DFT results

InAlP2 [P-4m2], -3% biaxial strain in the (100) plane; GGA-PBEsol (remark: doubtful); mean electronic relative permittivity: 9.496; long-wavelength refractive index (mean over directions): 3.082; vs experiment: InAlP2 (alloy, F-43m): refractive index 2.9251 (film, at 1735.21 nm, spectroscopic ellipsometry at 1.735 µm)